Experiment gives NbSi2 (P6222) a band gap of 0 eV (a metal, no gap). With MS0, we obtain for NbSi2 (Cmcm) a calculated E_g of 0.00 eV.